Crystal  Space group  measured  Method  Total magnetic moment per atom [μ_B/atom]
Al4As3CuS2  I-4m2  -  r2SCAN+rVV10  0.00
CeLaSb  I4/mmm  -  r2SCAN meta-GGA  0.38
OsReSiTi  F-43m  -  GGA-PBE  0.00
CrGeTe3  R-3  saturation moment per atom 0.6 μB (layered van der Waals honeycomb, single crystal, 2 K, isothermal magnetization)  GGA-PBE  0.60
CuAl2-type CrSb2  -  saturation moment per atom 0.4 μB (saturation moment)  GGA-PBE  0.69
AgCl6V  P42/m  -  r2SCAN+rVV10  0.00
Bi3Sr4  I-43d  -  GGA-PBE  0.00
Mg2Sn  I4/mmm  -  GGA-PBE  0.00